crystal; symmetry; case; functional; result; measured
Sc6ZrTe9; P-31m; -; PBEsol; calculated energy gap 0.00 eV; -
Bi2VTe4; R-3m; -; derived from Berry phases for the Born charges (r²SCAN+rVV10); ⟨Z*⟩(Bi) 5.27 e; -
trigonal Sc4Nb4MoC4N5; P-3m1; -; PBEsol; heat of formation -1.28 eV/atom; -
cubic Sc2TcAl; Fm-3m; -; r²SCAN, with independent particles; "optical constant k of the film at 365 nm 3.22; n_film(365 nm) 3.20"; -
monoclinic BiCrO3; -; -; r²SCAN+U; "modulus of rigidity 83 GPa; Young's modulus 208 GPa"; -
monoclinic PbSnS2; P2_1/m; temperature: 300; r²SCAN+rVV10; "lattice thermal conductivity along the most conductive direction at 300 K (BTE, r2SCAN) 2.65 W m⁻¹ K⁻¹; isotope-pure κph at T = 300 K, averaged over directions (BTE, r2SCAN) 1.77 W m⁻¹ K⁻¹; four-phonon scattering rate of heat-carrying phonons normalized to their total rate at 300 K (Boltzmann equation, r2SCAN functional) 9.0 %; mean free path above which phonons carry half of the heat at 300 K (Boltzmann transport, r²SCAN) 11.4 nm; BTE-calculated LTC along the a axis at 300 K using r2SCAN 0.88 W m⁻¹ K⁻¹; κL along b at 300 K (r2SCAN, phonon BTE) 2.65 W m⁻¹ K⁻¹"; PbSnS2 (alloy, Pnma): thermal conductivity = 1.16 W/(m K) (in the basal plane, 295 K)
trigonal YCuTe2; P3m1; temperature: 300; r2SCAN; lattice contribution to the c-axis thermal conductivity at 300 K from Boltzmann transport theory at the r2SCAN level 3.11 W m⁻¹ K⁻¹; -
tetragonal MnCrN2; P4/mmm; -; r²SCAN, Reuss's bound at 300 K; bulk modulus (Reuss bound) at 300 K calculated with r²SCAN 238.7 GPa; -
rhombohedral KHf2V3O12; R-3c; -; r²SCAN+U; "density 4.08 g/cc; energy above the convex hull of competing phases -27 meV per atom"; -
PdPtS2; P42/m; -; r2SCAN; incompressibility 142 GPa; -
Hf4C3F2; P-3m1; -; r2SCAN; total magnetic moment per atom 0.00 μB/atom; -
InHfTaO6; P42nm; -; DD-r²SCANH with spin-orbit coupling; bandgap difference (lowest direct − fundamental, DD-r2SCANH) 0.00 eV; -
half-Heusler ZrNiGe; -; -; r2SCAN; calculated smallest direct gap 1.29 eV; -
BaCaLa2O2F6; P4mm; -; r2SCAN; "Debye sound velocity 3.11 km s⁻¹; longitudinal sound velocity along the fastest direction 5.70 km s⁻¹; minimum acoustic velocity v_min over all propagation directions 2.45 km s⁻¹; Zac (polycrystalline) 27.2 MRayl; minimum lattice thermal conductivity at 300 K (Cahill model) 0.85 W m⁻¹ K⁻¹"; -
rock-salt GaN; -; -; r2SCAN; "density 7.42 g/cc; energy above the convex hull of competing phases 475 meV per atom; cohesive energy Ec 3.99 eV/atom"; GaN (wurtzite, P63mc): density = 6.15 g/cm³, cohesive energy = 4.48 eV per atom
xenotime YPO4; I41/amd; -; r2SCAN; "density 4.25 g/cc; energy above the convex hull of competing phases -193 meV per atom; cohesive energy Ec 6.45 eV/atom"; density = 4.307 g/cm³ (xenotime (zircon type), 299 K, X-ray density, X-ray diffraction)
WSeS; Pnnm; -; r²SCAN+D4; "BTE-calculated LTC along the a axis at 300 K using r2SCAN 62.19 W m⁻¹ K⁻¹; κL along b at 300 K (r2SCAN, phonon BTE) 2.36 W m⁻¹ K⁻¹; lattice contribution to the c-axis thermal conductivity at 300 K from Boltzmann transport theory at the r2SCAN level 80.28 W m⁻¹ K⁻¹; four-phonon scattering rate of heat-carrying phonons normalized to their total rate at 300 K (Boltzmann equation, r2SCAN functional) 2.0 %; mean free path above which phonons carry half of the heat at 300 K (Boltzmann transport, r²SCAN) 190.9 nm; isotope-pure κph at T = 300 K, averaged over directions (BTE, r2SCAN) 51.72 W m⁻¹ K⁻¹"; -
tetragonal Hf2TiTe2; I4/mmm; -; a learned potential, on a structure that the potential relaxed and DFT didn't; "volume after relaxation with a machine-learning interatomic potential instead of DFT 23.71 Å^3/atom; energy of formation ΔEf from a machine-learned interatomic potential at the geometry optimized with that potential rather than DFT -0.696 eV/atom; MLIP energy above competing phases (MLIP-relaxed structure, no DFT relaxation) 24 meV per atom"; -
orthorhombic Sn2Ge3PI; Fdd2; -; HSE06; calculated smallest direct gap 0.40 eV; -
Li2CoMnV2(BO3)4; P2; -; r2SCAN; "density 3.85 g/cc; energy above the convex hull of competing phases 50 meV per atom; cohesive energy Ec 6.00 eV/atom"; -
Nb3VNi2; Fmm2; -; r2SCAN; heat of formation -0.12 eV/atom; -
cubic LuHf7Os8; Pm-3m; -; r2SCAN; incompressibility 226 GPa; -
orthorhombic La2Rh3Ga9; Cmcm; -; r2SCAN; average volume per atom 17.4 Å^3/atom; -
orthorhombic Sr9Cd4Bi8Te; Pbam; -; r²SCAN+rVV10; "modulus of rigidity 21 GPa; Young's modulus 53 GPa"; -